DFT results

W2TaC3 in P-6m2 by DFT-r2SCAN (remark: without LO-TO splitting) → highest phonon wavenumber at q = 0 (without LO–TO splitting) 717 cm^-1
CdAg in Pm-3m by DFT-r2SCAN (remark: without LO-TO splitting) → highest phonon wavenumber at q = 0 (without LO–TO splitting) 130 cm^-1
NaCl-type CdS by DFT-PBEsol (remark: without LO-TO splitting) → highest phonon wavenumber at q = 0 (without LO–TO splitting) 144 cm^-1 [experimental value: CdS (F-43m): highest zone-centre phonon = 246 cm⁻¹ (film, 4.1 nm, 100 K, in situ resonant Raman)]
InScLuN₃ in I4mm by PET-MAD-S 1.6 (machine-learned potential) (remark: without LO-TO splitting) → highest phonon wavenumber at q = 0 (without LO–TO splitting) 585 cm^-1
LiKS in P4/nmm by DFT-PBEsol (remark: without LO-TO splitting) → highest phonon wavenumber at q = 0 (without LO–TO splitting) 410 cm^-1
B2 AlCo in Pm-3m by DFT (LDA) (remark: without LO-TO splitting) → highest phonon wavenumber at q = 0 (without LO–TO splitting) 348 cm^-1
B2 AlRu in Pm-3m by DFT-PBEsol (remark: without LO-TO splitting) → highest phonon wavenumber at q = 0 (without LO–TO splitting) 321 cm^-1
Nb₂HfCN₂ in P-3m1 by PET-OMat-S (machine-learned potential) (remark: without LO-TO splitting) → highest phonon wavenumber at q = 0 (without LO–TO splitting) 633 cm^-1
Ga₂PSb in P-4m2 by DFT-PBEsol (remark: without LO-TO splitting) → highest phonon wavenumber at q = 0 (without LO–TO splitting) 320 cm^-1
MoSi2-type PdTi₂, -0.75% biaxial strain in the (001) plane by MACE-MPA-0 (machine-learned potential) (remark: without LO-TO splitting) → highest phonon wavenumber at q = 0 (without LO–TO splitting) 324 cm^-1
NaSnN in P63mc by PET-OMAD-S (machine-learned potential) (remark: without LO-TO splitting) → highest phonon wavenumber at q = 0 (without LO–TO splitting) 533 cm^-1
Cu3Au-type Cu₃Pt, -0.75% biaxial strain in the (111) plane by MEAM (force field) (remark: without LO-TO splitting) → highest phonon wavenumber at q = 0 (without LO–TO splitting) 207 cm^-1
Ga₂BAs₃ in I-4m2 by DFT-PBEsol (remark: without LO-TO splitting) → highest phonon wavenumber at q = 0 (without LO–TO splitting) 582 cm^-1
chalcopyrite GaAgSe₂ in I-42d by PET-OMAD-S (machine-learned potential) (remark: without LO-TO splitting) → highest phonon wavenumber at q = 0 (without LO–TO splitting) 234 cm^-1 [experimental value: highest zone-centre phonon = 252 cm⁻¹ (by infrared spectroscopy)]
BiNaSe₂ in R-3m by DFT-PBEsol (remark: without LO-TO splitting) → highest phonon wavenumber at q = 0 (without LO–TO splitting) 167 cm^-1
PtGe in P6₃/mmc by DFT (LDA) (remark: without LO-TO splitting) → highest phonon wavenumber at q = 0 (without LO–TO splitting) 212 cm^-1
RhNb in P4/mmm by PET-OMAD-S (machine-learned potential) (remark: without LO-TO splitting) → highest phonon wavenumber at q = 0 (without LO–TO splitting) 211 cm^-1
Zn₂BeS₂Se in P3m1, +1.5% biaxial strain in the (0001) plane by DFT-PBEsol (remark: without LO-TO splitting) → highest phonon wavenumber at q = 0 (without LO–TO splitting) 578 cm^-1
Cu₂AlTi in P4mm by DFT-PBEsol (remark: without LO-TO splitting) → highest phonon wavenumber at q = 0 (without LO–TO splitting) 310 cm^-1
Al₆WZr in P4/mmm by DFT-PBEsol (remark: without LO-TO splitting) → highest phonon wavenumber at q = 0 (without LO–TO splitting) 367 cm^-1
ZnSn₂O₃ in P-3m1 by SevenNet-l3i5 (machine-learned potential) (remark: without LO-TO splitting) → highest phonon wavenumber at q = 0 (without LO–TO splitting) 461 cm^-1
Al₃P₂N in Imm2 by DFT (LDA) (remark: without LO-TO splitting) → highest phonon wavenumber at q = 0 (without LO–TO splitting) 666 cm^-1
InScN₂ in P4/mmm by DFT-PBEsol (remark: without LO-TO splitting) → highest phonon wavenumber at q = 0 (without LO–TO splitting) 507 cm^-1
InCuAu in F-43m by PET-OMat-S (machine-learned potential) (remark: without LO-TO splitting) → highest phonon wavenumber at q = 0 (without LO–TO splitting) 142 cm^-1
Ir2RhPt in P4mm by DFT-PBEsol (remark: without LO-TO splitting) → highest phonon wavenumber at q = 0 (without LO–TO splitting) 222 cm^-1
B2 AgMg by DFT-PBE (remark: without LO-TO splitting) → highest phonon wavenumber at q = 0 (without LO–TO splitting) 195 cm^-1
V₃Sb in Pm-3n, on the lattice of Nb3Sb by DFT-PBE (remark: without LO-TO splitting) → highest phonon wavenumber at q = 0 (without LO–TO splitting) 162 cm^-1
hcp Re in P63/mmc, -2.4% biaxial strain in the (0001) plane by PET-OMAD-S (machine-learned potential) (remark: without LO-TO splitting) → highest phonon wavenumber at q = 0 (without LO–TO splitting) 163 cm^-1
Si2N2O in Cmc21, at 12 GPa by PET-OMAD-S (machine-learned potential) (remark: without LO-TO splitting) → highest phonon wavenumber at q = 0 (without LO–TO splitting) 1057 cm^-1
In₄P₃Sb in I-42m by DFT (LDA) (remark: without LO-TO splitting) → highest phonon wavenumber at q = 0 (without LO–TO splitting) 327 cm^-1
Au₂Sc in I4/mmm by DFT-PBEsol (remark: without LO-TO splitting) → highest phonon wavenumber at q = 0 (without LO–TO splitting) 220 cm^-1
Cu3Au-type Ag₃Au by DFT-PBEsol (remark: without LO-TO splitting) → highest phonon wavenumber at q = 0 (without LO–TO splitting) 172 cm^-1